Computed values

ZnTe [F-43m] (-3% biaxial strain in the (110) plane) was studied in r²SCAN+D3(BJ), where its volume equals 26.8 Å³/atom. Experiment gives unstrained ZnTe (F-43m) a volume of 28.22 Å³/atom (diffraction).